Calculated properties

- ZrO2 (Pca2₁) doped with Sn at 6.25% of the cation sublattice, (001) film, -2% biaxial strain, one Zr30Sn2O64 SQS: r2SCAN+rVV10 (remark: not checked against measurements) a lattice parameter 5.170 Å, lattice constant b 4.956 Å, c lattice parameter 5.149 Å
- zinc blende GaN with As on 4.17% of the anion sites, stress-free, Ga48N46As2 cell: DFT-PBEsol (remark: not checked against measurements) a lattice parameter 4.545 Å
- Ga/Gd co-substituted AlN in the layered hexagonal phase, kept flat, with cation-site fractions of 4.17% and 4.17%, respectively, fully relaxed, single Al44Ga2Gd2N48 SQS: DFT (LDA) (remark: not checked against measurements) a lattice parameter 3.310 Å, c lattice parameter 4.181 Å
- Be/Si co-doped rocksalt AlN with 4.17% Be and 4.17% Si on the cation sites, fully relaxed, single Al44Be2Si2N48 SQS: DFT (r2SCAN) (remark: not checked against measurements) a lattice parameter 4.026 Å
- Ga/Y co-doped rocksalt AlN with 12.5% Ga and 12.5% Y on the cation sites, fully relaxed, single Al36Ga6Y6N48 SQS: DFT (LDA) (remark: not checked against measurements) a lattice parameter 4.171 Å
- Al0.67Sc0.33N in the flat-layer P6_3/mmc-type hexagonal structure (planarity imposed), 16.7% of cation sites occupied by Y, εxx = εyy = +1% referred to the wurtzite phase's (0001) plane, one SQS realization, Al24Sc16Y8N48: DFT-PBEsol (remark: not checked against measurements) a lattice parameter 3.447 Å, c lattice parameter 4.556 Å
- rock salt Zn0.67Mg0.33O with S on 4.17% of the anion sites, fully relaxed, single Zn32Mg16O46S2 SQS: DFT-PBEsol (remark: not checked against measurements) a lattice parameter 4.288 Å
- Mg/Ge co-substituted AlN in the layered hexagonal phase, kept flat, with cation-site fractions of 12.5% and 12.5%, respectively, fully relaxed, single Al36Mg6Ge6N48 SQS: r2SCAN+rVV10 (remark: not checked against measurements) a lattice parameter 3.320 Å, c lattice parameter 4.203 Å
- perovskite-type BaZrO3 incorporating 1 Ga on the Zr sublattice and 1 H in the interstices per 8 formula units, lowest-energy configuration found, zero stress, space group P1, pseudocubic axes with a ≤ b ≤ c: DFT-PBEsol (remark: not checked against measurements; its symmetry isn't settled) unit cell parameter a 4.145 Å, lattice parameter b 4.173 Å, unit cell parameter c 4.174 Å, unit-cell volume per formula unit (V/Z) 72.20 Å3, ⟨B–X–B⟩ angle (B = octahedral cation, X = bridging anion) 172.7 degrees, max(abs(α − 90°), abs(β − 90°), abs(γ − 90°)) 0.6 degrees
- Sr/Hf co-substituted AlN in the layered hexagonal phase, kept flat, with cation-site fractions of 4.17% and 4.17%, respectively, fully relaxed, single Al44Sr2Hf2N48 SQS: DFT-PBEsol (remark: not checked against measurements) a lattice parameter 3.357 Å, c lattice parameter 4.239 Å
- rutile TiO2 supercell (16 formula units) with 1 Zn substituting for Ti and 2 F for O, minimum-energy configuration among those examined, no residual stress, sp. gr. Cm, rutile parent-cell axes (a ≤ b): DFT-PBEsol (remark: not checked against measurements) unit cell parameter a 4.608 Å, lattice parameter b 4.608 Å, unit cell parameter c 2.947 Å, unit-cell volume per formula unit (V/Z) 31.28 Å3, max(abs(α − 90°), abs(β − 90°), abs(γ − 90°)) 0.8 degrees
- zinc blende Zn0.67Mg0.33O with Ca on 8.33% of the cation sites, stress-free, one quasi-random Zn28Mg16Ca4O48 cell: r2SCAN+rVV10 (remark: not checked against measurements) a lattice parameter 4.590 Å
- layered hexagonal (held flat) Zn0.67Mg0.33O with Hf on 4.17% of the cation sites and compensating vacancies on 4.17% of the cation sites, stress-free, one quasi-random Zn28Mg16Hf2O48 cell: r2SCAN+rVV10 (remark: not checked against measurements) a lattice parameter 3.448 Å, c lattice parameter 4.368 Å
- vacancy-compensated layered hexagonal AlN (buckling fixed at zero, 6.25 cation% Ca, 2.08% of N sites vacant), fully relaxed, single Al45Ca3N47 SQS: DFT-PBEsol (remark: not checked against measurements) a lattice parameter 3.345 Å, c lattice parameter 4.191 Å
- zinc-blende-type AlN alloyed with Sr and Hf at cation fractions of 16.7% and 16.7%, respectively, fully relaxed, single Al32Sr8Hf8N48 SQS: r2SCAN+rVV10 (remark: not checked against measurements) a lattice parameter 4.640 Å
- Ta3B4 in Immm: DFT (r2SCAN) unit-cell parameter a 3.1333 Å, lattice parameter b 3.2854 Å, unit-cell parameter c 14.0039 Å; vs experiment: a = 3.133 Å (on the paper's own axes)
- BeO in the flat-layer P6_3/mmc-type hexagonal structure (planarity imposed), 16.7% of cation sites occupied by Mg, fully relaxed, single Be40Mg8O48 SQS: r2SCAN+rVV10 (remark: not checked against measurements) a lattice parameter 2.806 Å, c lattice parameter 4.821 Å
- cation-codoped polar orthorhombic HfO2 containing Ca (6.25% of cation sites) and W (6.25% of cation sites), fully relaxed, single Hf28Ca2W2O64 SQS: hybrid DFT (HSE06) (remark: not checked against measurements) a lattice parameter 5.254 Å, lattice constant b 5.044 Å, c lattice parameter 5.074 Å
- polar orthorhombic (Pca21) Hf0.5Zr0.5O2 with La on 3.12% of the cation sites and P on 3.12% of the cation sites, stress-free, one quasi-random Hf15Zr15LaPO64 cell: DFT-PBEsol (remark: not checked against measurements) a lattice parameter 5.263 Å, lattice constant b 5.048 Å, c lattice parameter 5.094 Å
- layered hexagonal (held flat) GaN with Be on 8.33% of the cation sites and Zr on 8.33% of the cation sites, stress-free, one quasi-random Ga40Be4Zr4N48 cell: DFT (LDA) (remark: not checked against measurements) a lattice parameter 3.276 Å, c lattice parameter 4.711 Å
- zinc-blende-type GaN alloyed with Sr and Ti at cation fractions of 16.7% and 16.7%, respectively, fully relaxed, single Ga32Sr8Ti8N48 SQS: DFT-PBEsol (remark: not checked against measurements) a lattice parameter 4.671 Å
- zinc-blende-type AlN alloyed with B and Gd at cation fractions of 8.33% and 8.33%, respectively, fully relaxed, single Al40B4Gd4N48 SQS: r2SCAN+rVV10 (remark: not checked against measurements) a lattice parameter 4.385 Å
- defective BaZrO3 in the perovskite structure with 1 O vacancy and 2 Ba-site Na per 8 f.u., most favourable arrangement found, vanishing stress tensor, Pmm2, pseudocubic setting with a ≤ b ≤ c: DFT (LDA) (remark: not checked against measurements; its symmetry isn't settled) unit cell parameter a 4.119 Å, lattice parameter b 4.120 Å, unit cell parameter c 4.157 Å, unit-cell volume per formula unit (V/Z) 70.55 Å3, ⟨B–X–B⟩ angle (B = octahedral cation, X = bridging anion) 170.9 degrees
- Zn/Ti co-substituted AlN in the layered hexagonal phase, kept flat, with cation-site fractions of 16.7% and 16.7%, respectively, εxx = εyy = +1% referred to the wurtzite phase's (0001) plane, one SQS realization, Al32Zn8Ti8N48: r2SCAN+rVV10 (remark: not checked against measurements) a lattice parameter 3.195 Å, c lattice parameter 4.455 Å
- zinc blende ZnO doped with 25% Mn on the cation sites, fully relaxed, single Zn36Mn12O48 SQS: DFT (r2SCAN) (remark: not checked against measurements; an electronic state is unsure) a lattice parameter 4.598 Å
- cation-codoped polar orthorhombic ZrO2 containing Mg (6.25% of cation sites) and W (6.25% of cation sites), fully relaxed, single Zr28Mg2W2O64 SQS: r2SCAN+rVV10 (remark: not checked against measurements) a lattice parameter 5.260 Å, lattice constant b 5.035 Å, c lattice parameter 5.068 Å
- ZnO in the flat-layer P6_3/mmc-type hexagonal structure (planarity imposed), 8.33% of cation sites occupied by Ca, εxx = εyy = +3% referred to the wurtzite phase's (0001) plane, one SQS realization, Zn44Ca4O48: DFT (r2SCAN) (remark: not checked against measurements) a lattice parameter 3.380 Å, c lattice parameter 4.659 Å
- polar orthorhombic (Pca21) HfO2 with Be on 3.12% of the cation sites and compensating vacancies on 1.56% of the O sites, (111) film at -2% biaxial strain, one quasi-random Hf31BeO63 cell: r2SCAN+rVV10 (remark: not checked against measurements) a lattice parameter 5.189 Å, lattice constant b 4.993 Å, c lattice parameter 4.989 Å
- Zn/Mo co-doped rocksalt AlN with 25% Zn and 8.33% Mo on the cation sites, fully relaxed, single Al32Zn12Mo4N48 SQS: DFT (r2SCAN) (remark: not checked against measurements) a lattice parameter 4.153 Å
- B/La co-doped rocksalt AlN with 8.33% B and 8.33% La on the cation sites, fully relaxed, single Al40B4La4N48 SQS: DFT (LDA) (remark: not checked against measurements) a lattice parameter 4.170 Å
- Li/Nb co-doped rocksalt GaN with 16.7% Li and 16.7% Nb on the cation sites, fully relaxed, single Ga32Li8Nb8N48 SQS: DFT (LDA) (remark: not checked against measurements) a lattice parameter 4.235 Å